LaSbTe (P4/nmm), (101) surface, 7.9 Å film
functional: optB88-vdW
electron affinity χ: 4.90 eV

Al2PAs(11-20) slab (#156), 7.9 Å film
functional: vdW-DF-C09
electron affinity χ: 3.77 eV

Zn5SeTe4(100) slab (#82), 9.5 Å film
functional: HSE06@PBE
electron affinity χ: 3.58 eV

InGaSeTe(100) slab (#5), 8.4 Å film
functional: DFT (PBE)
electron affinity χ: 4.01 eV

Hf2Zr2P4I3Cl, two-dimensional structure
functional: r2SCAN meta-GGA
remark: doubtful
electron affinity χ: 4.32 eV

Si2GeSn(11-20) slab (#160), 8.3 Å film, hydrogen-capped
functional: r2SCAN meta-GGA
electron affinity χ: 3.27 eV

Hg5Se2Te3(100) slab (#5), 5.1 Å film
functional: revPBE
remark: doubtful: the cells may differ in a second way, such as a distortion that only some of them made, so their differences needn't come from the stated change
electron affinity χ: 3.56 eV

CsCl-type RbCl(110) slab, 13.7 Å film
functional: PBEsol+D3
electron affinity χ: 0.42 eV
experimental value: RbCl (Fm-3m): electron affinity = 0.5 eV (film, photoelectric yield with synchrotron radiation)

InAlPSb(11-20) slab (#160), 8.6 Å film
functional: PW91
electron affinity χ: 3.81 eV

GeSb2Se2Te2(10-11) slab (#166), 10.6 Å film
functional: DFT-LDA
electron affinity χ: 4.61 eV

Ga4As3Sb(010) slab (#8), 8.2 Å film
functional: DFT (PBEsol)
electron affinity χ: 3.91 eV

ScLuO3, (001) film, about 12 Å thick (on the ordered crystal's own axes)
functional: PW91
electron affinity χ: 2.08 eV

PbSi2C3(100) slab (#44), 8.2 Å film
functional: HSE06 hybrid DFT
remark: doubtful: the step to a band edge, which was taken from another method's bands, may not hold here
electron affinity χ: 4.81 eV

LaLuO3(11-20) slab (#156), 3.8 Å film
functional: DFT (PBE)
electron affinity χ: 1.61 eV

Ca2NCl(11-20) slab (#166), 9.0 Å film
functional: HSE06@PBE
electron affinity χ: 1.56 eV

SiO2(010) slab (#33), 7.0 Å film
functional: DFT (PBE)
electron affinity χ: 4.37 eV
experimental value: SiO2 (phase not stated): electron affinity = 0.9 eV

CsKBr2, (11-20)-cut slab, about 7 Å thick, with Na for the outermost Cs
functional: DFT (PBE)
electron affinity χ: 2.24 eV

Al2SSe, two-dimensional structure
functional: HSE06+D3(BJ)
electron affinity χ: 3.80 eV

ZrTi3O8(010) slab (#65), 9.8 Å film
functional: r2SCAN meta-GGA
electron affinity χ: 5.46 eV

m-HfO2(010) slab, 10.3 Å film
functional: DFT (PBE)
electron affinity χ: 1.61 eV
experimental value: HfO2 (phase not stated): electron affinity = 2.7 eV

loellingite FeAs2(100) slab, 7.9 Å film
functional: PBE0
electron affinity χ: 4.63 eV

α-cristobalite GeO2 (P41212), (001) surface, 5.4 Å film
functional: PBE+D3
electron affinity χ: 5.86 eV

CdScInO4(11-20) slab (#160), 8.7 Å film
functional: r2SCAN meta-GGA
electron affinity χ: 3.64 eV

galena (PbS) (Fm-3m), (110) surface, 14.6 Å film
functional: r2SCAN meta-GGA
electron affinity χ: 4.04 eV
experimental value: PbS (Fm-3m): electron affinity = 4.6 eV (300 K)

PbSnS2(010) slab (#38), 10.2 Å film
functional: HSE06@PBE
electron affinity χ: 3.70 eV

Cu2WP2Cl2, Nb_{W} defect in a sheet, 1 in 4
functional: DFT (PBEsol)
remark: doubtful
electron affinity χ: 4.18 eV

wurtzite MgSe(10-10) slab (#186), 11.0 Å film
functional: DFT (PBEsol)
electron affinity χ: 3.67 eV

monoclinic NaOH (P21/m), (010) surface, 8.4 Å film
functional: DFT-LDA
electron affinity χ: 1.82 eV

SnSiO4(110) slab (#20), 15.4 Å film
functional: r2SCAN meta-GGA
electron affinity χ: 5.40 eV

YTaO4(010) slab (#13), 5.4 Å film
functional: DFT-LDA
electron affinity χ: 3.25 eV

InGaNAs (P3m1), (11-20) surface, 3.7 Å film
functional: DFT (PBE)
electron affinity χ: 3.82 eV

Ge(110) slab (#206), 9.8 Å film, hydrogen-capped
functional: rSCAN
electron affinity χ: 4.40 eV